DFT results

InSb (P4/nmm) | LDA (remark: doubtful) | density of states within about 0.2 eV of the Fermi level 0.221 states/eV per atom | mean Fermi velocity 6.492 10⁵ m/s
hexagonal HfB2 | PBE | density of states within about 0.2 eV of the Fermi level 0.097 states/eV per atom | shear modulus (Hill average) 243.5 GPa | Young's modulus (Hill average) 553.2 GPa | elastic constant C11 598.3 GPa | elastic constant C12 67.64 GPa | elastic constant C13 126.1 GPa [lab value: shear modulus = 228 GPa, Young's modulus = 500 GPa (298 K)]
Fe4PtNi3 (C2/m), (001) in-plane biaxial strain of +1.5% | PBE | density of states within about 0.2 eV of the Fermi level 0.653 states/eV per atom | spin polarisation near the Fermi level -48.49 % | largest spin moment on one atom 2.751 μB | energy relative to the unstrained cell 4.172 meV/atom | mean in-plane stress, positive in tension 3.671 GPa
MnCo2Ge (Fm-3m) | RPBE | density of states within about 0.2 eV of the Fermi level 0.349 states/eV per atom | mean Fermi velocity 4.800 10⁵ m/s | spin polarisation near the Fermi level 93.75 % | largest spin moment on one atom 3.018 μB [lab value: ordered moment = 3.25 μB (for Mn, XMCD)]
In2CO (P3m1) | PBE | density of states within about 0.2 eV of the Fermi level 0.199 states/eV per atom | mean Fermi velocity 4.035 10⁵ m/s
Co3NiB2 (Fmm2) | PBEsol | density of states within about 0.2 eV of the Fermi level 1.214 states/eV per atom | spin polarisation near the Fermi level -52.54 % | largest spin moment on one atom 0.889 μB
delta-WN (P-6m2), (0001) in-plane biaxial strain of +1.6% | r2SCAN | density of states within about 0.2 eV of the Fermi level 0.502 states/eV per atom | mean Fermi velocity 7.026 10⁵ m/s
CoNi2Cu3Sn2 (Pm), uniaxially strained by +3% along [100] | PBE | density of states within about 0.2 eV of the Fermi level 0.602 states/eV per atom